First-principles data

Ga3InO6 (No. 146), uniaxially strained by +1.2% along [0001]
functional: PBE+D3(BJ)
calculated band gap: 1.74 eV
measured: In0.5Ga1.5O3 (alloy, monoclinic beta-Ga2O3 type (dominant), C2/m): band gap 4.55 eV (film)